Sr2FeO3Cl (P4/nmm): theory against experiment

Néel temperature. Calculations give 349 K with r²SCAN. Experiment gives 311 K (roughly, by Mössbauer spectroscopy, on a powder).